Simulation summary

formula & space group & case & experimental value & method & result \\
\hline
hexagonal Fe₆Ge₆Hf & #191 & ferromagnetic & Fe6Ge6Hf (P6/mmm): a = 5.059, c = 8.046 Å (powder X-ray diffraction) & PBEsol & unit-cell edge length a 4.965 angstrom; c lattice constant 7.951 angstrom; volumetric mass density 9.287 g/cm³; mean nearest-neighbor separation 2.479 angstrom \\
orthorhombic F₇MnNa₂Y & #74 & - & - & PBE+U & unit-cell edge length a 7.865 angstrom; b-axis length 11.07 angstrom; c lattice constant 7.881 angstrom \\